Calculated properties

With r2SCAN+D3(BJ), we obtain for 3R-MoS2 [R3m] a volume of 17.8 Å³/atom. Measurements on it find a volume of 17.68 Å³/atom (diffraction).
With PET-OMat-S (machine-learned potential), we obtain for Al$_3$P$_2$As [P3m1] (+2.25% (0001) biaxial strain) a volume of 22.5 Å³/atom.
Calculations on CaWO4 [I41/a] (+2% uniaxial strain along [001]) with r2SCAN yield a volume of 13.1 Å³/atom. In experiments on unstrained CaWO4 (I41/a), the volume is 13.03 Å³/atom (diffraction).
Calculations on La$_3$SnO [Pm$\bar{3}$m] with AM05 yield a volume of 24.9 Å³/atom.
Calculations on Mo$_2$Co [I4/mcm] with r2SCAN yield a volume of 13.8 Å³/atom.
With r2SCAN, we obtain for w-boron nitride (-1.2% uniaxial strain parallel to [1$\bar{1}$00]) a volume of 5.9 Å³/atom. Experiment gives unstrained BN (F-43m) a volume of 5.91 Å³/atom (diffraction).
With HSE06, we obtain for WSi3C4 [Amm2] (-3% biaxial strain in the (001) plane) a volume of 10.6 Å³/atom.
With Tersoff (force field), we obtain for beta-cristobalite silicon dioxide [I$\bar{4}$2d] a volume of 15.9 Å³/atom. When SiO2 (P3221) is measured, the volume is 12.55 Å³/atom (diffraction).
Calculations on LiZrNO [P$\bar{6}$m2] with PBEsol yield a volume of 12.0 Å³/atom.
Calculations on Cs$_2$PbBr$_6$ [Fm$\bar{3}$m] with r2SCANh yield a volume of 37.4 Å³/atom.
Calculations on W2SiC [Imm2] with PBEsol yield a volume of 12.6 Å³/atom.
With PBEsol, we obtain for MgLa$_2$SiO$_6$ [I4/m] (+1.2% (001) biaxial strain) a volume of 11.1 Å³/atom.
Calculations on bismuth tetratitanate [C2/m] with r2SCAN yield a volume of 12.2 Å³/atom. Experiment gives it a volume of 12.24 Å³/atom (diffraction).
With SevenNet-0 (machine-learned potential), we obtain for LiAcPH [P4/nmm] a volume of 18.1 Å³/atom.
With optB88-vdW, we obtain for Sc$_4$S [R$\bar{3}$m] a volume of 22.3 Å³/atom.
Calculations on Li$_2$NbSbO$_6$ [R$\bar{3}$] with optPBE-vdW yield a volume of 10.8 Å³/atom.
Calculations on Ta$_3$MoW$_4$ [P4/mmm] with r2SCAN yield a volume of 16.5 Å³/atom.
Calculations on TiTaMoRu [P4mm] with PBEsol yield a volume of 15.3 Å³/atom.
Calculations on TaRuSi [Cmcm] with MACE-MPA-0 (machine-learned potential) yield a volume of 15.0 Å³/atom.
With PBEsol, we obtain for Be$_2$Hg$_2$SeS$_3$ [Pm] a volume of 19.7 Å³/atom.
Calculations on Pb3GeO4 [I4mm] with HSE06 yield a volume of 19.9 Å³/atom.
With GFN1-xTB (tight binding), we obtain for Pb4SeTe3 [P4/mmm] (-1.5% biaxial strain in the (110) plane) a volume of 28.3 Å³/atom.
With MACE-MPA-0 (machine-learned potential), we obtain for Cu$_5$Sn [R32] a volume of 13.6 Å³/atom.
With r2SCAN-L, we obtain for TiInSeS [R3m] a volume of 22.3 Å³/atom.